compound, space group, system, functional, remark, result, experimental value
Mn6Te5S, R3, "+1.6% uniaxial strain along [11-20], other dimensions held", HSE06, -, "calculated direct gap Eg,dir 1.696 eV; maximum local spin moment 4.564 μ_B; E_strain 1.661 meV per atom; tension-positive uniaxial stress 1.379 GPa", -
YCoIr4, Cmmm, at 2.5 GPa, PBEsol, -, electronic DOS in a window of about ±0.2 eV centered on the Fermi energy 1.313 states/eV per atom, -
Pt1 S6 Sn1 Zr1, #156, +1% biaxial (0001) strain at constant perpendicular cell length, HSE06+D3, -, "calculated direct gap Eg,dir 2.034 eV; E_strain 2.463 meV per atom; average in-plane stress (σxx + σyy)/2 (tensile > 0) 1.894 GPa", -
Ba2 O8 Si3, #4, ε_biax = -0.75% in the (001) plane, r2SCAN+D3(BJ)-ATM, without LO-TO splitting, highest phonon wavenumber at q = 0 (without LO–TO splitting) 1168 cm⁻¹, -
Ir1 Si1, #14, ε_biax = +2.4% in the (001) plane, r2SCAN, -, volume 14.1 Å3/atom, unstrained Ir1 Si1 (Pnma): volume 13.99 Å³/atom (diffraction)
Ti5Se3S, Cm, -, PBEsol, -, volume 17.1 Å3/atom, -
Ir6 Ni1 Rh4 Ru1, #2, -, HSE06, -, calculated energy band gap 0.00 eV, -
Al1 In6 Sb7, #146, -, SevenNet-0+D3(BJ) (machine-learned potential), without LO-TO splitting, highest phonon wavenumber at q = 0 (without LO–TO splitting) 281 cm⁻¹, -
PtRh3Al4, Im-3m, -, OFR2, -, electronic DOS in a window of about ±0.2 eV centered on the Fermi energy 0.531 states/eV per atom, -
Ag1 Cu1 In1, #187, pressurized to 9 GPa, LDA, -, electronic DOS in a window of about ±0.4 eV centered on the Fermi energy 0.213 states/eV per atom, -
Re1 S1 Te1, #216, +3% biaxial (111) strain at constant perpendicular cell length, r2SCAN, -, mean NN distance 2.509 Å; minimum first-shell distance around Re 2.333 Å; longest Re–neighbour distance in the first coordination sphere 2.337 Å, -
CrGaF6, R-3, -, PBEsol, -, calculated energy band gap 1.69 eV, -
Hf4 Ni1 Pd7 Sn4, #215, -, PBEsol, -, calculated energy band gap 0.00 eV, -
Co1 Ga1 In1 O6 Sc1, #146, -, LDA, doubtful: it includes the strain energy of another functional's geometry, formation energy from the elements -2.30 eV per atom, -
Mo1 Nb1 Se6 W1, #8, -, rVV10, -, formation energy from the elements -0.61 eV per atom, -
Mg2AgAl, P63/mmc, on the lattice of Mg2CuAl, HSE06, -, electronic DOS in a window of about ±0.2 eV centered on the Fermi energy 0.210 states/eV per atom, -
Si2H2Cl4, P21/c, on the lattice of Ge2H2Cl4, OFR2, -, calculated energy band gap 4.61 eV, -
Fe2 Y1, #227, -, PBEsol, -, volume 15.0 Å3/atom, -
PbGe3, I-42d, -, TM, doubtful: it includes the strain energy of another functional's geometry, formation energy from the elements 0.21 eV per atom, -
Ge1 O4 Ti1, #82, ε_biax = -0.75% in the (001) plane, HSE06, -, calculated energy band gap 6.14 eV, -
Al3 Re1 Sc2 Ti2, #119, -, PBEsol+DMFT, -, largest long-lived d-shell local moment in the paramagnetic state 0.115 μ_B; largest instantaneous d-shell magnetic moment 1.639 μ_B; effective mass enhancement 1.135, -
N1 O2 Sc1 Zr1, #24, -, r2SCAN, -, direction-averaged hole mass mh (harmonic mean) 0.988 m_0, -
Ga1 Hf4 N2 Sc1, #187, under uniaxial strain of -1% in the [1-100] direction, MGGAC, -, electronic DOS in a window of about ±0.2 eV centered on the Fermi energy 0.431 states/eV per atom, -
Au2 S1 Se2 Si1, #36, -, r2SCAN+rVV10, -, "calculated direct gap Eg,dir 1.503 eV", -